Computed values

Q: What does r2SCAN meta-GGA give for ZrWN2 (P-6) (-2% biaxial strain in the (0001) plane)?
A: The volume is 11.4 Å³/atom.

Task: estimate the SG4 result for Cu3NiBa2Si2 (P3m1, no. 156).
Answer: volume 20.3 Å³/atom

Q: What does SG4 give for Y3Os2Au (P4/mmm)?
A: The volume is 20.1 Å³/atom.

Task: estimate the r2SCAN meta-GGA result for InGaAl3Sb5 (R3m) (R3m order with 21% unlike pairs).
Answer: volume 30.5 Å³/atom

Task: estimate the MACE-MPA-0 (machine-learned potential) result for CdHfO3 (R32) (R3 order with 12% unlike pairs).
Answer: volume 14.3 Å³/atom

Q: What does r2SCAN meta-GGA give for Cu2Zr2GeSiSb2 (P-4m2, no. 115)?
A: The volume is 18.5 Å³/atom.

Task: estimate the rev-vdW-DF2 result for GaBAs2 (Aem2, no. 39).
Answer: volume 21.9 Å³/atom

Q: What does r2SCAN meta-GGA give for TaPbNO2 (Imma, no. 74)?
A: The volume is 13.4 Å³/atom.

Q: What does r2SCAN meta-GGA give for MgFeO2 (P4/mmm)?
A: The volume is 9.5 Å³/atom.

Task: estimate the HSE06 hybrid DFT result for CaCd3O4 (Cmmm, no. 65) (under biaxial strain of -0.5% in the (001) plane).
Answer: volume 13.2 Å³/atom

Q: What does PET-OMAD-S (machine-learned potential) give for Rb4HgP2 (R-3m)?
A: The volume is 38.8 Å³/atom.

Task: estimate the rev-vdW-DF2 result for Sc2Si4O11 (P-1, no. 2) (+1.6% [100] uniaxial strain).
Answer: volume 14.7 Å³/atom

Q: What does SevenNet-0 (machine-learned potential) give for Ta4Hf (Fmmm, no. 69)?
A: The volume is 18.9 Å³/atom.

Q: What does SG4 give for Fe2HfYCGe2 (Cm, no. 8)?
A: The volume is 14.6 Å³/atom.

Task: estimate the HSE06 hybrid DFT result for K2CsAsO4 (I-42m, no. 121).
Answer: volume 20.6 Å³/atom

Task: estimate the r2SCAN meta-GGA result for PtNi3Ge2 (P4mm).
Answer: volume 12.9 Å³/atom

Task: estimate the GGA-PBEsol result for MnH2 (I4/mmm) (remark: not the ground state).
Answer: volume 5.7 Å³/atom

Task: estimate the GGA-PBEsol result for Gd2Pt5Si2 (P4/mmm).
Answer: volume 17.0 Å³/atom

Task: estimate the SevenNet-0 (machine-learned potential) result for RhAuSe2 (P63/mmc, no. 194).
Answer: volume 23.2 Å³/atom

Task: estimate the MACE-MPA-0 (machine-learned potential) result for Al3Rh5 (Cmmm, no. 65).
Answer: volume 13.9 Å³/atom

Q: What does r2SCAN meta-GGA give for MoHfZr4N6 (C2/m, no. 12)?
A: The volume is 13.4 Å³/atom.

Task: estimate the vdW-DF2 result for AgGdMg2 (I4/mmm, no. 139).
Answer: volume 23.6 Å³/atom

Task: estimate the r²SCAN+rVV10 result for NbSnPtTe6 (R3) (-1% biaxial strain in the (0001) plane).
Answer: volume 29.0 Å³/atom

As measured, Ti (Im-3m) has a volume of 17.68 Å³/atom (298 K, diffraction).
Task: estimate the r2SCAN meta-GGA result for body-centered cubic Ti.
Answer: volume 17.2 Å³/atom

Task: estimate the GGA-PBEsol result for Zr6CuP2 (P-62m).
Answer: volume 18.3 Å³/atom

When TiBaO3 (Pm-3m) is measured, the volume is 12.86 Å³/atom (diffraction).
Q: What does r2SCAN meta-GGA give for cubic perovskite TiBaO3?
A: The volume is 12.7 Å³/atom.

Experimentally, unstrained BiNbO4 (P-1) has a volume of 13.55 Å³/atom (diffraction).
Task: estimate the GGA-PBEsol result for BiNbO4 (Cmc21) (+1% uniaxial strain along [100]).
Answer: volume 13.7 Å³/atom

Q: What does PET-MAD-S 1.6+D3(BJ) (machine-learned potential) give for Ga5InP2Sb4 (P3m1, no. 156) (under biaxial strain of +1.5% in the (0001) plane)?
A: The volume is 27.0 Å³/atom.

Task: estimate the r2SCAN meta-GGA result for Sn2CdPb2S5 (R-3m, no. 166).
Answer: volume 24.5 Å³/atom

Q: What does r2SCAN meta-GGA give for AlGa2N2Sb (P3m1, no. 156)?
A: The volume is 16.4 Å³/atom.

In experiments on SrCa2WN4 (Pbca), the volume is 16.82 Å³/atom (diffraction).
Q: What does vdW-DF-cx give for SrCa2WN4 (Pmn21)?
A: The volume is 17.2 Å³/atom.

Q: What does SevenNet-l3i5 (machine-learned potential) give for MoTiTa2Si4 (Pmm2, no. 25) (-1% [010] uniaxial strain)?
A: The volume is 15.6 Å³/atom.